First-principles data

PET-OMAD-S (machine-learned potential) predicts that ordered AlP₀.₇₅As₀.₂₅ in Amm2 (remark: without LO-TO splitting) has a highest zone-center phonon frequency of 422 cm-1.
PBE predicts that CoPt in Pm-3m (remark: without LO-TO splitting) has a highest zone-center phonon frequency of 197 cm-1.
PBEsol gives FePd in Pm-3m (remark: not the ground state; without LO-TO splitting) a highest zone-center phonon frequency of 183 cm-1.
PBEsol predicts that CeO in Fm-3m (remark: without LO-TO splitting) has a highest zone-center phonon frequency of 377 cm-1.
CHGNet 0.3.0 (machine-learned potential) gives AuTa in P4/mmm (remark: without LO-TO splitting) a highest zone-center phonon frequency of 118 cm-1.
LDA predicts that ScTaO₄ in P-4m2 (remark: without LO-TO splitting) has a highest zone-center phonon frequency of 695 cm-1.
rev-vdW-DF2 predicts that WAg in Pm-3m (4 GPa) (remark: without LO-TO splitting) has a highest zone-center phonon frequency of 168 cm-1.
SevenNet-l3i5 (machine-learned potential) predicts that Na₄CaTe₂Cl₂ in I4/mmm (remark: without LO-TO splitting) has a highest zone-center phonon frequency of 281 cm-1.
PET-OMat-S (machine-learned potential) predicts that fluorite-type PtIn₂ (+1% isotropic strain within the (001) plane) (remark: without LO-TO splitting) has a highest zone-center phonon frequency of 130 cm-1.
GFN1-xTB (tight binding) gives BN in P-6m2 (1.5 GPa) (remark: without LO-TO splitting) a highest zone-center phonon frequency of 1263 cm-1. Measurements on BN (hexagonal, P63/mmc) at ambient pressure find a highest zone-centre phonon of 1370 cm⁻¹ (Lorentz oscillator parameters from literature infrared data).
GFN1-xTB (tight binding) gives hcp Ru (8 GPa) (remark: without LO-TO splitting) a highest zone-center phonon frequency of 232 cm-1.
SevenNet-l3i5 (machine-learned potential) predicts that NbCd in Pmma (remark: without LO-TO splitting) has a highest zone-center phonon frequency of 158 cm-1.
PBE predicts that delta-WN (ε_[11-20] = +0.75%, uniaxial) (remark: without LO-TO splitting) has a highest zone-center phonon frequency of 461 cm-1.
GFN1-xTB (tight binding) predicts that B₂NP in P-6m2 (remark: doubtful: it relaxed to a cell whose proportions differ from the given one's by over 8%; without LO-TO splitting) has a highest zone-center phonon frequency of 1357 cm-1.
PBE predicts that GaAs in F-43m (at the lattice parameters of GaP) (remark: without LO-TO splitting) has a highest zone-center phonon frequency of 294 cm-1. Measurements on unstrained GaAs (F-43m) find a highest zone-centre phonon of 267.5 cm⁻¹ (zone-centre TO phonon).
PBE gives ScNbH₂ in Pmmm (remark: without LO-TO splitting) a highest zone-center phonon frequency of 1406 cm-1.
PBE gives Hf2AgCd in P4mm (-1.5% biaxial strain in the (001) plane) (remark: without LO-TO splitting) a highest zone-center phonon frequency of 156 cm-1.
PBEsol predicts that MgW in Cmmm (remark: without LO-TO splitting) has a highest zone-center phonon frequency of 291 cm-1.
EAM (force field) gives NiAg in R-3m (remark: without LO-TO splitting) a highest zone-center phonon frequency of 225 cm-1.
PBEsol predicts that Al₃PAs₂ in P3m1 (-2.4% isotropic strain within the (0001) plane) (remark: without LO-TO splitting) has a highest zone-center phonon frequency of 437 cm-1.
GFN1-xTB (tight binding) predicts that ordered Ta₀.₅Nb₀.₅WSe₄ in P-6m2 (remark: without LO-TO splitting) has a highest zone-center phonon frequency of 298 cm-1.
MACE-MPA-0 (machine-learned potential) gives WHf3O8 in C2/m (remark: without LO-TO splitting) a highest zone-center phonon frequency of 706 cm-1.
PBEsol gives TiBi in Fm-3m (at the lattice parameters of ScBi) (remark: without LO-TO splitting) a highest zone-center phonon frequency of 161 cm-1.
PET-OMat-S (machine-learned potential) gives B2 PtTi in Pm-3m (remark: without LO-TO splitting) a highest zone-center phonon frequency of 147 cm-1.